{"compound": "cubic BaTiO3", "experiment": "BaTiO3 (P4mm): formation enthalpy = -1660 kJ/mol (298 K, Barin's thermochemical tables)", "method": "r2SCAN meta-GGA", "enthalpy of formation [eV atom⁻¹]": -3.4}